Simulation summary

* hcp dysprosium: vdW-DF-cx P-wave velocity 2.94 km s⁻¹, transverse speed of sound 1.70 km s⁻¹, T_Debye 181 K [experimental value: longitudinal speed of sound 2960 m/s (hcp, 293 K), transverse speed of sound 1.78 km/s, Debye temperature 155 K (calorimetric, fit at T near theta/2)]
* tetragonal thallium monoselenide: vdW-DF-cx P-wave velocity 2.40 km s⁻¹, transverse speed of sound 1.34 km s⁻¹, T_Debye 146 K [experimental value: Debye temperature 180 K (tetragonal)]
* GdAgGe [P-62m, #189]: PBE P-wave velocity 4.03 km s⁻¹, transverse speed of sound 2.32 km s⁻¹, T_Debye 275 K
* Sr [Fm-3m]: revPBE P-wave velocity 2.64 km s⁻¹, transverse speed of sound 1.45 km s⁻¹, T_Debye 121 K [experimental value: longitudinal speed of sound 2780 m/s (α (Cu type, fcc)), transverse speed of sound 1.45 km/s, Debye temperature 147 K (0 K, calorimetric)]
* hcp Sc [P63/mmc]: r2SCAN+D3 P-wave velocity 6.00 km s⁻¹, transverse speed of sound 3.54 km s⁻¹, T_Debye 401 K [experimental value: longitudinal speed of sound 5.57 km/s, transverse speed of sound 3.07 km/s, Debye temperature 359 K (low temperature)]
* CsCl-type caesium bromide [Pm-3m, #221]: AM05 P-wave velocity 2.21 km s⁻¹, transverse speed of sound 1.26 km s⁻¹, T_Debye 119 K [experimental value: longitudinal speed of sound 2.464 km/s (CsCl structure, polycrystal, derived from elastic constants and density, VRH average), transverse speed of sound 1.408 km/s (CsCl type, single crystal, 298 K, Hill average of single-crystal constants, ultrasonic pulse), Debye temperature 136.7 K (CsCl type, single crystal, 298 K, from elastic constants, Hill average of single-crystal constants, ultrasonic pulse)]
* LaCoGe3 [I4mm]: LDA P-wave velocity 5.06 km s⁻¹, transverse speed of sound 2.86 km s⁻¹, T_Debye 364 K
* hcp yttrium [P63/mmc, #194]: SCAN P-wave velocity 4.19 km s⁻¹, transverse speed of sound 2.50 km s⁻¹, T_Debye 255 K [experimental value: longitudinal speed of sound 4280 m/s (α), transverse speed of sound 2420 m/s (α), Debye temperature 244.4 K (α, 0 K, calorimetric)]